Compound; Symmetry; System; measured; Functional; Remark; Result
monoclinic Al2GaScN4; Pm, #6; +0.75% strain applied along the [010] axis; -; PBEsol; without LO-TO splitting; highest phonon wavenumber at q = 0 (without LO–TO splitting) 737 cm-1
Bi3SbTe6; -; isolated sheet; -; rev-vdW-DF2; doubtful; VBM depth below vacuum 5.42 eV
tetragonal AlCoLa2O6; P4/mmm, #123; under an applied pressure of 4 GPa; -; PBE; -; mean atomic volume 10.8 A^3/atom
LaYH6O6; P-6; on the lattice of YInH6O6; -; LAK; -; average electron effective mass 0.64 mₑ
rhombohedral AlInP2; R3m, #160; same cell size and shape as GaAlP2; -; PBEsol; -; total (electronic + ionic) dielectric constant 11.1
monoclinic GaInSTe; Pm, #6; (001)-plane biaxial strain: +0.8%; -; PBE; doubtful: the k-points may have missed a band edge, or a crossing of bands; average electron effective mass 0.37 mₑ
tetragonal Al4Cu11Ag; P-4m2, #115; -; -; PET-OMAD-S (machine-learned potential); -; bulk modulus B_0 131 GPa
cubic LaB6; Pm-3m, #221; +1.5% strain applied along the [001] axis; unstrained LaB6 (Pm-3m): volume 10.26 Å³/atom (diffraction); optB88-vdW; -; mean atomic volume 10.4 A^3/atom
Ge2SSe; -; isolated sheet; -; PBEsol; without LO-TO splitting; highest phonon wavenumber at q = 0 (without LO–TO splitting) 309 cm-1
MgPt; P213; -1.5% biaxial strain in the (001) plane, other dimensions held; -; WC; -; calculated energy band gap 0.00 eV
trigonal Si3CGe2; P3m1, #156; (0001)-plane biaxial strain: +2%; -; MACE-MPA-0 (machine-learned potential); -; "E(ε) − E(0) 5.549 meV per atom; half-trace of the in-plane stress tensor (compression negative) 2.478 GPa"
orthorhombic NiCo3Si8; Cmmm, #65; -; -; PBE; -; mean atomic volume 12.9 A^3/atom